First-principles data

When LaTaO4 (P21/c) is measured, the highest zone-centre phonon is 832 cm⁻¹ (polycrystal, 97.5% dense, infrared reflectivity fit). We ran DFT-PBEsol on LaTaO₄ in Cmc2₁, #36 (remark: without LO-TO splitting) and found that its highest optical phonon frequency at Γ is 817 1/cm. When K4Na4SOSe2 in I4mm is calculated with AM05, the electron effective mass m* is 0.28 m_0. When SrNiZnGa in R3m (on the lattice of SrAgZnGa) is calculated with DFT-HSE06, the frequency of the lowest Γ-point optical mode (negative values denote imaginary frequencies) is 55.43 1/cm. We ran PBEsol+SOC on CrCo₂In Heusler alloy and found that its DOS within ~0.2 eV of EF is 1.184 states/eV per atom, its largest atomic spin magnetic moment is 1.817 μ_B and its largest absolute orbital contribution to an atom's magnetic moment is 0.017 μ_B. We ran PBE0@PBE on K₂MgZnF₆ in Fm3̄m, #225 and found that its theoretical energy band gap is 9.14 eV. We ran rSCAN on MgZrRuAg in P4mm, #99 (fixed MgZrRuRh cell) and found that its DOS within ~0.2 eV of EF is 0.543 states/eV per atom and its mean carrier speed at the Fermi energy is 3.963 10⁵ m/s. When BaPdCdGa in R3m, #160 (-1% axial strain in the [0001] direction) is calculated with DFT-PBEsol, the theoretical energy band gap is 0.00 eV. When Ca₅MgSe₆ in Cm, #8 is calculated with DFT-r2SCAN, the mean nearest-neighbour (NN) distance of magnesium for a coordination number of 4 is 2.612 Å and the mean nearest-neighbour (NN) distance of calcium for a coordination number of 4 is 2.835 Å. When AlRhF6 in R-3 (-3% uniaxial strain along [1-100]) is calculated with DFT-PBEsol, the average volume per atom is 11.0 Å³/atom. We ran MACE-MPA-0 (machine-learned potential) on Ba2SrS3 in P-3m1 and found that its average volume per atom is 31.8 Å³/atom. When Cd₆Zn₂SSe₇ in P3m1, #156 ((0001) in-plane biaxial strain of +1.5%) is calculated with DFT-PBEsol, the average volume per atom is 26.7 Å³/atom. We ran PBEsol+SOC on CaMnSn in P4/nmm and found that its net magnetization is 0.00 μ_B/atom. As measured, ZnS0.2Se0.8 (P63mc) has a band gap of 2.84 eV (nanostructure, UV-vis absorption edge). We ran DFT-HSE06 on Zn5SSe4 in R3m (+2.4% biaxial strain in the (11-20) plane, other dimensions held) and found that its theoretical lowest direct bandgap is 2.239 eV. We ran DFT-PBEsol on TaPd₂ in Immm, #71 and found that its electron-phonon coupling constant λ is 0.440 and its mean free path le of conduction electrons at room temperature is 8.222 nm. We ran DFT-r2SCAN on arsenopyrite-type IrN₂ (+1.5% axial strain in the [100] direction) (remark: without LO-TO splitting) and found that its highest optical phonon frequency at Γ is 861 1/cm. When BaIrSiO₆ in P312, #149 is calculated with MACE-MPA-0 (machine-learned potential) (remark: without LO-TO splitting), the highest optical phonon frequency at Γ is 680 1/cm.